Calculated properties

crystal	space group	measured	method	remark	result
wakefieldite (YVO$_{4}$)	-	a = 7.105, c = 6.29 Å (wakefieldite)	SCAN	-	a-axis lattice constant 7.112 Å; length of lattice vector c 6.273 Å
CsSc(SeO3)2	Pnma	a = 17.48, b = 5.604, c = 6.992 Å (298 K, diffraction, on the paper's own axes)	vdW-DF3-opt2	-	a-axis lattice constant 17.490 Å; b 5.650 Å; length of lattice vector c 6.855 Å
sulvanite Cu$_{3}$NbSe$_{4}$	P$\bar{4}$3m	a = 5.654 Å (powder)	DFT-PBEsol	-	a-axis lattice constant 5.591 Å
alpha-B$_{6}$O	-	a = 5.37, c = 12.31 Å (rhombohedral, hexagonal axes)	r2SCAN+D3	-	a-axis lattice constant 5.359 Å; length of lattice vector c 12.236 Å
Na2In2SiS6	Cc	-	revPBE+D3	-	a-axis lattice constant 12.080 Å; b 7.570 Å; length of lattice vector c 12.065 Å; ∠(a, c) 109.15 degrees
SrGa2S4	Fddd	a = 12.222, b = 20.501, c = 20.843 Å (orthorhombic layered, single crystal, 293 K, Fddd setting, single-crystal XRD, on the paper's own axes)	r2SCAN0	-	a-axis lattice constant 12.208 Å; b 20.548 Å; length of lattice vector c 21.004 Å
A-type Pr$_{2}$O$_{3}$	-	a = 3.851, c = 5.996 Å (hexagonal La2O3 type)	DFT-HSE06	-	a-axis lattice constant 3.884 Å; length of lattice vector c 6.086 Å
diopside (CaMgSi2O6)	C2/c	a = 9.743, b = 8.923, c = 5.251 Å (on the paper's own axes)	LAK	-	a-axis lattice constant 9.770 Å; b 8.917 Å; length of lattice vector c 5.263 Å; ∠(a, c) 105.84 degrees
full-Heusler Co$_{2}$TiGa	-	a = 5.844 Å (diffraction)	DFT (LDA)	-	a-axis lattice constant 5.688 Å
La2MgTiO6	P21/c	a = 5.564 Å (powder XRD, on the paper's own axes)	r2SCAN+rVV10	-	a-axis lattice constant 5.545 Å; b 5.562 Å; length of lattice vector c 9.595 Å; ∠(a, c) 125.22 degrees
orthorhombic CaBi$_{2}$	Cmcm	a = 4.696, b = 17.081, c = 4.611 Å (orthorhombic ZrSi2 type, 300 K, powder XRD, on the paper's own axes)	vdW-DF2	-	a-axis lattice constant 4.851 Å; b 18.024 Å; length of lattice vector c 4.754 Å
PbCl2-type SnCl$_{2}$	-	a = 7.793, b = 4.43, c = 9.207 Å (diffraction, on the paper's own axes)	B3LYP	it relaxed far from the starting structure	a-axis lattice constant 8.424 Å; b 4.329 Å; length of lattice vector c 11.634 Å
ilmenite CoTiO$_{3}$	-	a = 5.044, c = 13.961 Å (ilmenite)	rev-vdW-DF2	-	a-axis lattice constant 5.027 Å; length of lattice vector c 13.900 Å
orthorhombic Rb$_{4}$Ge(P$_{2}$Se$_{6}$)$_{2}$	Pca2$_{1}$	a = 14.188, b = 7.357, c = 24.291 Å (293 K, diffraction, on the paper's own axes)	DFT-HSE06	-	a-axis lattice constant 14.852 Å; b 7.599 Å; length of lattice vector c 24.783 Å
sylvanite (AgAuTe$_{4}$)	-	b = 4.478 Å (X-ray structure refinement, on the paper's own axes)	DFT (LDA)	-	a-axis lattice constant 8.732 Å; b 4.291 Å; length of lattice vector c 10.061 Å; ∠(a, c) 124.52 degrees
TlHgCl3	Pnma	a = 9.16, b = 4.355, c = 14.04 Å (powder X-ray diffraction, on the paper's own axes)	r2SCAN-L	-	a-axis lattice constant 9.197 Å; b 4.384 Å; length of lattice vector c 14.158 Å